Rb2Cu2Ti2PN3 (Fmm2); r²SCAN0; calculated band gap 2.15 eV
InAl5P6 (Cm); DFT (PBEsol) (remark: doubtful); electron effective mass 0.33 electron masses
K4PbI6 (Pbam), +3% uniaxial strain along [001], other dimensions held; SevenNet-l3i5 (machine-learned potential); energy relative to the unstrained cell 2.480 meV/atom; uniaxial stress, positive in tension 0.588 GPa
RuCu (Pm-3m); DFT (PBEsol); formation energy 0.46 eV per atom
ScYGaN3 (Cm), on the lattice of ScInGaN3; DFT (PBEsol); mean distance to the nearest neighbour 2.009 Å; mean distance from the Y site to its 4 nearest neighbours 2.170 Å
ordered Mg0.5Cd0.5Se0.25Te0.75 (Fmm2), +2.4% biaxial strain in the (001) plane; DFT (PBEsol) (remark: doubtful); mean electronic relative permittivity 6.863; long-wavelength refractive index (mean over directions) 2.620
BaSrCuO3 (Imm2); SevenNet-0+D3(BJ) (machine-learned potential); lowest optical phonon at the zone centre (negative if imaginary) 95.77 cm⁻¹
fcc aluminium, started as fcc; r2SCAN meta-GGA; density of states within about 0.2 eV of the Fermi level 0.366 states/eV per atom; mean Fermi velocity 14.92 10⁵ m/s; shear modulus (Hill average) 41.18 GPa; Young's modulus (Hill average) 107.7 GPa; energy relative to the hcp structure -36.95 meV/atom; vs experiment: shear modulus = 26 GPa (fcc), Young's modulus = 70.3 GPa (isotropic)
GeSi3C4 (P3m1), -0.5% biaxial strain in the (0001) plane; GFN1-xTB (tight binding); energy relative to the unstrained cell 0.855 meV/atom; mean in-plane stress, positive in tension -2.385 GPa
Hf3V2 (P3m1); MACE-MPA-0 (machine-learned potential) (remark: without LO-TO splitting); highest zone-center phonon 264 cm⁻¹
zinc-blende gallium(III) antimonide (F-43m), -0.75% uniaxial strain along [110]; DFT (PBE); volume 29.9 Å³ per atom
layered lithium titanium disulfide (P-3m1); SevenNet-l3i5 (machine-learned potential); volume 16.0 Å³ per atom; vs experiment: volume = 16.03 Å³/atom (diffraction)
rhenium ditelluride (ReTe2) (R3m); LDA (VWN); density of states within about 0.2 eV of the Fermi level 0.833 states/eV per atom; mean Fermi velocity 2.467 10⁵ m/s
Ba2CaIrO6 (Fm-3m); DFT (PBEsol) (remark: not the ground state); magnetic moment 0.21 μB per atom
CSiO4 (F-43m); DFT (PBEsol); electron effective mass 0.64 electron masses
NbW2C3 (P3m1), P3m1 order with 17% unlike pairs; r2SCAN meta-GGA; lattice constant a 3.203 Å; lattice constant c 17.68 Å; density 10.50 g/cm³; mean distance to the nearest neighbour 2.011 Å
ordered HgS0.5Te0.5 (P3m1), -2% uniaxial strain along [0001]; DFT (PBEsol); volume 29.7 Å³ per atom
RbBiO2 (R-3m); HSE06+D3(BJ)-ATM; calculated smallest direct gap 2.676 eV
In2BSb3 (P-3m1); PET-OMAD-S (machine-learned potential); volume 23.2 Å³ per atom
PtSi4C4Sn (R3m); rev-vdW-DF2; calculated band gap 0.20 eV
Ruddlesden-Popper distrontium stannate (I4/mmm), -2% biaxial strain in the (001) plane; HSE06@PBE; calculated band gap 4.75 eV; vs experiment: unstrained Sr2SnO4 (Cmce): optical gap = 4.6 eV (roughly, at an unstated temperature, by optical absorption)
ordered Cd0.5Zn0.5Te (P3m1); PET-OMat-S+D3(BJ) (machine-learned potential); bulk modulus 43 GPa
4H-carborundum, at 12 GPa, started as P63mc (form 1); GW (G₀W₀@PBE); calculated band gap 3.16 eV; vs experiment: SiC (4H, P63mc) at ambient pressure: band gap = 3.3 eV (indirect)
BaCu3Ga4 (P4/mmm); PET-OMat-S (machine-learned potential); formation energy -0.19 eV per atom
Li2Sb2O3Te3 (R3), -3% uniaxial strain along [0001]; DFT (PBEsol); density of states within about 0.2 eV of the Fermi level 0.089 states/eV per atom; energy relative to the unstrained cell 3.929 meV/atom; uniaxial stress, positive in tension -1.888 GPa
indium(III) antimonide (InSb) (Immm), -1.5% biaxial strain in the (100) plane; r²SCAN+D4; calculated band gap 0.00 eV; vs experiment: unstrained InSb (zincblende, F-43m): band gap = 0.18 eV (298 K)
ordered Ge0.5Si0.5O2 (P-6m2); DFT (PBE); formation energy -2.10 eV per atom
Mg2OS (P-6m2), at 10 GPa; DFT (PBEsol); calculated band gap 1.04 eV
W2MoSi6 (C222), +1.5% biaxial strain in the (001) plane, other dimensions held; DFT (PBEsol); energy relative to the unstrained cell 9.289 meV/atom; mean in-plane stress, positive in tension 7.296 GPa
IrIn6Si2O8 (Fm-3m); SevenNet-0 (machine-learned potential); lowest optical phonon at the zone centre (negative if imaginary) -25.37 cm⁻¹
ordered In0.75Ga0.25N (Pm), -2% biaxial strain in the (001) plane; GFN1-xTB (tight binding); volume 15.8 Å³ per atom
4H-Ge (P63/mmc), +2.25% shear strain between [1-100] and [0001]; mBJ; calculated band gap 0.54 eV